Simulation summary

formula, space group, system, method, remark, V/N [Å3/atom], lab value
TiNbW2Co8, P3m1, +0.75% biaxial strain in the (11-20) plane, PET-OMat-S (machine-learned potential), -, 12.3, -
Sn2P, "I4_1/amd, tetragonal", -, MACE-MPA-0 (machine-learned potential), -, 24.3, -
LuS, "P6_3/mmc, hexagonal", -, DFT-PBEsol, -, 19.2, LuS (Fm-3m): volume = 19.21 Å³/atom (diffraction)
MnFeNi2, "Pmmm, orthorhombic", -, DFT-PBEsol, not the ground state, 10.6, -
HfNbCN, P3m1, -, PET-MAD-S 1.6 (machine-learned potential), -, 11.4, -
rock salt PbS, -, -, revPBE, -, 27.7, volume = 26.15 Å³/atom (diffraction)
Mn3Pt, P-4m2, -0.75% biaxial strain in the (001) plane, SevenNet-0 (machine-learned potential), doubtful, 12.7, unstrained Mn3Pt (Pm-3m): volume = 14.08 Å³/atom (diffraction)
CuIn3, P63/mmc, -, PET-OMat-S (machine-learned potential), -, 23.6, -